With r2SCAN, we obtain for rhombohedral V4W in R-3m (pressure: 12 GPa) (remark: without LO-TO splitting) a highest optical phonon frequency at Γ of 291 cm-1.
Calculations on 2H-WS2 in P63/mmc (strained +4.5% in shear between [0001] and [1-100]) with HSE06+D3 (remark: without LO-TO splitting) yield a highest optical phonon frequency at Γ of 461 cm-1. When WS2 (P63/mmc) is measured, the highest zone-centre phonon is 438 cm⁻¹ (at 300 K, by infrared reflectance, on a pressed pellet).
With HSE06, we obtain for rhombohedral AcGaF6 in R-3m (pressure: 4 GPa) (remark: without LO-TO splitting) a highest optical phonon frequency at Γ of 604 cm-1.
Calculations on TiPt5 in Cmmm with PBEsol (remark: without LO-TO splitting) yield a highest optical phonon frequency at Γ of 234 cm-1.